Calculated properties

Formula; Symmetry; Case; Theory; Remark; Result; measured
SiZrO4; Cmmm; -; PBE+U; -; theoretical band gap 1.31 eV; SiZrO4 (body-centred tetragonal, I41/amd): band gap = 6.5 eV (approximate)
L12 Pt₃Mn; -; ferromagnetic configuration; DFT-PBE; -; "lattice constant a 3.928 Å; density 17.54 g/cm³; mean distance to the nearest neighbour 2.777 Å"; Pt3Mn (cP4, Pm-3m): a = 3.9 Å
FeReS₄; P2/m; -; DFT-PBE; -; density of states within about 0.2 eV of the Fermi level 0.309 states/eV per atom; -
SnSi2O6; C2/c; -0.5% biaxial strain in the (100) plane; DFT-PBE; -; theoretical smallest direct gap 3.399 eV; -
GeSi₅C₆; P3m1; -; DFT-PBEsol; -; formation energy -0.16 eV per atom; -
Cd7ZnSe8; P3m1; -; HSE06@PBE; -; theoretical band gap 1.39 eV; -
Fe₃Mn; R-3m; -; DFT (LDA); -; "density of states within about 0.2 eV of the Fermi level 1.322 states/eV per atom; mean Fermi velocity 2.780 10⁵ m/s; spin polarisation near the Fermi level 31.87 %; largest spin moment on one atom 1.811 μB"; -
MgSnO₂; P4mm; -; PBE+D3(BJ); -; "lattice constant a 3.865 Å; lattice constant c 4.578 Å; density 4.249 g/cm³; mean distance to the nearest neighbour 2.055 Å"; -
Ca₂Al₃As₃; P4mm; -; SevenNet-0 (machine-learned potential); -; lowest optical phonon at the zone centre (negative if imaginary) 35.71 cm⁻¹; -
K₆AuCuO₂; P-6m2; -; PBE+D3(BJ); -; mean electron effective mass 0.68 electron masses; -
MgH₄ZnO₄; P2/m; (100) biaxial strain, ε = +2.4%; PBE+D4; -; volume 8.5 Å³ per atom; -
BaSr₂Ti₃O₉; P-3m1; (0001) biaxial strain, ε = +1%; DFT-PBEsol; -; theoretical smallest direct gap 1.963 eV; -
CoNi₃GeSi₃; Pm; (001) biaxial strain, ε = +1%; DFT-r2SCAN; -; theoretical band gap 0.00 eV; -
Mg₃ZnCd₂S₃Se₃; Cm; +1.5% uniaxial strain parallel to [010]; GLLB-SC; -; mean electron effective mass 0.21 electron masses; -
Ga₂Al₃BN₆; P3m1; using the In₂Al₃BN₆ cell parameters; DFT-PBE; -; "mean distance to the nearest neighbour 1.900 Å; mean distance from the Ga site to its 4 nearest neighbours 2.013 Å"; -
Sr₂HfRuO₆; I4/m; (100) biaxial strain, ε = -2%; DFT-PBE; -; "density of states within about 0.2 eV of the Fermi level 0.272 states/eV per atom; spin polarisation near the Fermi level -97.45 %; largest spin moment on one atom 1.396 μB; energy relative to the unstrained cell 10.98 meV/atom; mean in-plane stress, positive in tension -6.720 GPa"; -
NaSbTe₂; R-3m; using the AgSbTe₂ cell parameters; DFT-PBE; -; theoretical band gap 0.68 eV; unstrained NaSbTe2 (alloy, Fm-3m): band gap = 0.47 eV
TiCoGe₂Si₂; R3m; -; MACE-MPA-0 (machine-learned potential); -; bulk modulus 115 GPa; -
HfSSe; -; two-dimensional (2D) nanosheet; DFT-r2SCAN; -; theoretical band gap 0.88 eV; -
antimony sulfoiodide (SbSI); Pnma; +1.5% shear, axes [010] and [100]; PBE+D3(BJ); -; "mean distance to the nearest neighbour 2.707 Å; shortest distance from I to its first shell of neighbours 3.112 Å; longest distance from I to its first shell of neighbours 3.128 Å"; -
HfZrNbN₃; P-3m1; (0001) biaxial strain, ε = -1.5%; PET-OMat-S (machine-learned potential); -; "energy relative to the unstrained cell 5.550 meV/atom; mean in-plane stress, positive in tension -5.109 GPa"; -
ThIn4C4; I4/m; -; PET-OMat-S (machine-learned potential); -; bulk modulus 110 GPa; -
TiSn₃S₄Se₄; C2/m; +2.4% uniaxial strain parallel to [001]; DFT-r2SCAN; -; "lattice constant a 12.61 Å; lattice constant b 7.686 Å; lattice constant c 7.498 Å; density 4.703 g/cm³; mean distance to the nearest neighbour 2.564 Å; shortest distance from S to its first shell of neighbours 2.480 Å"; -
Al3As2Sb; P3m1; on the lattice of Ga3As2Sb; DFT-PBE; -; "mean distance to the nearest neighbour 2.519 Å; mean distance from the Al site to its 4 nearest neighbours 2.562 Å"; -
Na₃LiNb₄O₁₂; C2; +1.5% (001) biaxial strain, out-of-plane dimension fixed; DFT-PBEsol; doubtful; hole mass (harmonic mean over directions) 2.569 m_e; -
zinc aluminate spinel; -; (001) biaxial strain, ε = +2.4%; DFT-PBEsol; -; theoretical band gap 3.74 eV; -
Ga2TeSe; P-3m1; -3.6% uniaxial strain along [0001], other dimensions held; DFT-HSE06; -; theoretical smallest direct gap 0.921 eV; GaTe0.5Se0.5 (alloy, monoclinic, C2/m): band gap = 1.8 eV (nanostructure, photoluminescence)
LiBiO₂; R-3m; -; PBE+D3(BJ); -; formation energy -1.35 eV per atom; -
GeScBiTe₄; Cmme; -; DFT (LDA); doubtful: it includes the strain energy of another functional's geometry; energy relative to the I-4m2 order -7.270 meV/atom; -
Ta5NbC6; P-6; -; SevenNet-0 (machine-learned potential); without LO-TO splitting; highest zone-center phonon frequency 746 cm⁻¹; -
calcium magnesium silicide (CaMgSi); Pnma; (001) biaxial strain, ε = -1.5%; DFT-PBEsol; -; volume 21.9 Å³ per atom; unstrained CaMgSi (Pnma): volume = 22.93 Å³/atom (296 K, diffraction)
MgSn5O6; P4mm; +2.4% biaxial strain in the (001) plane; HSE06@PBE; -; theoretical smallest direct gap 2.236 eV; -